Computed values

TiSe2 [P63/mmc] | PET-MAD-S 1.6 (machine-learned potential) (remark: doubtful: it includes the strain energy of another functional's geometry) | total-energy difference E − E_R-3m 140.8 meV/atom
orthorhombic In6Rh4Ti3Sc3 [Amm2], at the lattice parameters of Hf3Sc3Rh4In6 | GAM | density of states within about 0.4 eV of the Fermi energy 0.789 states/eV per atom
orthorhombic Pb3MgSe2Te2 [Cmm2] | DFT-r2SCAN | median of the energy distribution of optical transitions 2.978 eV
RuNiAl2 [P4/mmm] | GAM | Debye characteristic temperature from elastic data 572.8 K
cubic Rh2FeGe [Fm-3m] | DFT-PBEsol | density ρ 10.42 g/cm3 | ⟨dNN⟩ 2.586 angstrom | lattice parameter a 5.972 angstrom | mean distance d_avg of the 8 nearest atoms from the Rh site 2.586 angstrom
tetragonal Pt7LuCa2P3 [I-4m2] | MACE-MPA-0 (machine-learned potential) | modulus of rigidity (Hill average) 40.54 GPa | VRH Young's modulus 110.6 GPa | single-crystal elastic constant C11 186.9 GPa | single-crystal elastic constant C12 107.6 GPa | single-crystal elastic constant C13 101.8 GPa | single-crystal elastic constant C33 221.9 GPa
trigonal CdCu2SrSb2 [P-3m1] | DFT-PBEsol | lowest zone-centre optic mode frequency (negative when imaginary) 49.91 cm-1
monoclinic CuP2MoSe6 [C2/c] | r2SCAN+rVV10 | density ρ 5.063 g/cm3 | ⟨dNN⟩ 2.275 angstrom | lattice parameter a 6.256 angstrom | unit-cell parameter b 10.93 angstrom | cell parameter along the c axis 13.52 angstrom | β (conventional cell) 99.20 °
monoclinic Ni3HfSi4 [Pm] | DFT-HSE06 (remark: doubtful: it includes the strain energy of another functional's geometry) | formation energy per atom -0.44 eV atom⁻¹
tetragonal In4NPAs2 [P-4m2] | TASK | theoretical bandgap energy 0.19 eV
tetragonal Ga2CuPdCa [I-4m2], at a pressure of 10 GPa | DFT (LDA) | theoretical bandgap energy 0.00 eV
monoclinic AgAu6Ta [C2/m] | DFT-PBEsol | formation energy per atom -0.05 eV atom⁻¹
monoclinic C5H4O3 [P21/c], at a pressure of 4 GPa | r2SCAN+D3(BJ) | volume per atom 8.1 Å³ per atom [experiment: C5H4O3 (P21/c) at ambient pressure: volume 9.97 Å³/atom (120 K, diffraction)]
tetragonal Zn3Ni [I4/mmm], at the lattice parameters of NiAu3 | revTPSS | total magnetic moment per atom 0.00 μB per atom
FeSi [P21/c], +1.6% uniaxial strain along [100] | DFT-r2SCAN | d_max from Si to its first coordination shell 2.768 angstrom | average strain perpendicular to the loading direction -0.451 %
tetragonal Ga3Au4Sb [I4/mmm] | BEEF-vdW (remark: doubtful: it includes the strain energy of another functional's geometry) | formation energy per atom -0.06 eV atom⁻¹